Computed values

Task: estimate the LAK result for NdGaO3 (Pnma) (+3% biaxial strain in the (001) plane, other dimensions held).
Answer: magnetization M 0.6 Bohr magnetons per atom

Q: What does DFT (LDA) give for UIn3 (Pm-3m, no. 221)?
A: The magnetization M is 0.0 Bohr magnetons per atom.

Task: estimate the DFT-HSE06 result for CaFe2BiO6 (R3) (spins ferromagnetic).
Answer: magnetization M 0.9 Bohr magnetons per atom

Q: What does DFT-PBEsol give for WMoIr2Co4 (Amm2, no. 38) (+1% biaxial strain in the (001) plane, other dimensions held)?
A: The magnetization M is 0.2 Bohr magnetons per atom.

Task: estimate the DFT (LDA) result for Ni3Ag (Pmm2, no. 25).
Answer: magnetization M 0.4 Bohr magnetons per atom

Task: estimate the BEEF-vdW result for Fe5Pt4Ni4 (I4/m, no. 87) (at 4 GPa).
Answer: magnetization M 1.4 Bohr magnetons per atom

Q: What does DFT-r2SCAN give for FeIr4 (C2/m, no. 12) (-3% biaxial strain in the (001) plane, other dimensions held)?
A: The magnetization M is 0.0 Bohr magnetons per atom.

Q: What does DFT-PBEsol give for Nb2Mn3Al (Cmmm, no. 65)?
A: The magnetization M is 0.3 Bohr magnetons per atom.

Q: What does r²SCAN+rVV10 give for MnFePdNi5 (Amm2, no. 38)?
A: The magnetization M is 1.4 Bohr magnetons per atom.

Task: estimate the DFT-PBEsol result for HfMn3Zn8 (P3m1, no. 156).
Answer: magnetization M 0.7 Bohr magnetons per atom

Task: estimate the DFT-PBEsol result for CoPt (P-3m1, no. 164) (+1% biaxial strain in the (0001) plane, other dimensions held).
Answer: magnetization M 1.1 Bohr magnetons per atom
In the lab, unstrained CoPt (P4/mmm) shows a net moment of 1.2 μB/atom.

Task: estimate the DFT-HSE06 result for Fe2CoAlC (P4/mmm, no. 123) (at 3 GPa).
Answer: magnetization M 1.2 Bohr magnetons per atom

Q: What does DFT-r2SCAN give for MnPt4Fe5 (P4/m, no. 83)?
A: The magnetization M is 2.1 Bohr magnetons per atom.

Task: estimate the DFT-r2SCAN result for PbMoF6 (R-3m, no. 166).
Answer: magnetization M 0.2 Bohr magnetons per atom

Q: What does DFT-PBEsol give for CuMn2O4 (Fd-3m) (spins parallel)?
A: The magnetization M is 0.7 Bohr magnetons per atom.

Task: estimate the DFT-HSE06 result for Co3Pd2Pt3 (P3m1).
Answer: magnetization M 1.0 Bohr magnetons per atom